DFT results

With DFT-HSE06, we obtain for PdS$_6$Cl$_2$ (P2$_1$/c) a computed bandgap of 2.9 eV.

With r²SCAN+rVV10, we obtain for Tl$_2$BiCu$_3$Se$_4$ (P-1) a net magnetization of 0.0 μB/atom.

Calculations on Ca3Si4 (Imma) with DFT-r2SCAN yield a crystal density of 2.49 g/cm^3, an energy relative to competing phases of 15 meV atom⁻¹, an E$_{coh}$ per atom of 4.08 eV per atom and a D(E$_F$) of 0.32 per eV per atom.

With DFT-HSE06, we obtain for ZnO (zinc(II) oxide) (P6$_3$mc) a net magnetization of 0.0 μB/atom.

Calculations on SrY$_2$O$_4$ (strontium yttrium oxide) (Fd-3m) with DD-r²SCANH with spin-orbit coupling yield a computed bandgap of 6.6 eV. When SrY2O4 (Pnma) is measured, the band gap is 6.1 eV (vacuum-ultraviolet reflectance).

With DFT-r2SCAN, we obtain for NiPtAl$_2$ (P2$_1$) a computed bandgap of 0.0 eV.

With RPBE, we obtain for the (100) B2 cobalt aluminide surface a RPBE-calculated chlorine adsorption energy ΔE_Cl* of -1.30 eV, an adsorption energy of OH calculated with the RPBE functional of -1.02 eV and a ΔE(*Cl) − ΔE(*OH) (GGA-RPBE) of -0.28 eV.

With DFT-PBE, we obtain for L12 VIr$_3$ a crystal density of 18.49 g/cm^3, an energy relative to competing phases of 21 meV atom⁻¹, an E$_{coh}$ per atom of 7.34 eV per atom and a D(E$_F$) of 0.52 per eV per atom.

With DFT-PBE, we obtain for HfSiTe (hafnium silicon telluride) (Cmcm) an E$_f$ of -0.7 eV per atom.

Calculations on In$_2$TeSe$_4$ (I4/m) with r²SCAN+rVV10 yield a net magnetization of 0.0 μB/atom.

Calculations on antiperovskite Mn$_3$RhN (Pm-3m) with DFT-r2SCAN yield a mean atomic volume of 12 Å³/atom. When it is measured, the volume is 12.21 Å³/atom (diffraction).

With r²SCAN+rVV10, we obtain for the (110) B2 YRh surface a specific surface energy of 1.6 J/m².

With DFT-HSE06, we obtain for CsCuTeS$_3$ (P2$_1$3) a computed E$_g$ (direct) of 2.79 eV.

Calculations on AgPb$_7$I$_{16}$ (C2/m) with DFT-HSE06 yield a computed bandgap of 0.4 eV.

With rev-vdW-DF2, we obtain for Tl2TiTeO6 (R3) an E$_f$ of -1.7 eV per atom.

With DFT (LDA), we obtain for Cu6Ga4S9 (P1) a crystal density of 4.84 g/cm^3.

Calculations on TlAlSi$_2$As$_4$ (Ima2) with r²SCAN+rVV10 yield an E$_f$ of -0.1 eV per atom.

Calculations on CsYCdSe3 (Cmcm) with DFT-r2SCAN yield a net magnetization of 0.0 μB/atom.

Calculations on the (10-10) surface of nickeline (nickel arsenide) (P6$_3$/mmc) with PET-MAD, on a structure that it relaxed and DFT didn't yield a hydrogen adatom adsorption energy E$_{ad}$ predicted by an ML potential on its own relaxed structure of -0.02 eV, an adsorption energy E$_{ads}$ of CH$_3$ (structure optimized and energy computed with a machine-learning interatomic potential) of 0.25 eV and a ΔE$_{ads}$(H) − ΔE$_{ads}$(CH$_3$) (MLIP energies, MLIP-relaxed geometry) of -0.28 eV.

With DFT-HSE06, we obtain for Al2H3F3 (P1) a computed E$_g$ (direct) of 6.20 eV.

With DFT-r2SCAN, we obtain for BaPdP (P213) a net magnetization of 0.0 μB/atom.

With DFT-r2SCAN, we obtain for Li$_2$CaMgF$_6$ (I4$_1$/acd) a crystal density of 2.82 g/cm^3 and an E$_{coh}$ per atom of 4.86 eV per atom.

Calculations on half-Heusler LiInGe with DFT-HSE06 yield a computed bandgap of 0.2 eV.

Calculations on Li$_6$O(O$_2$)$_2$ (P-3m1) with DFT-r2SCAN yield an E$_f$ of -1.6 eV per atom.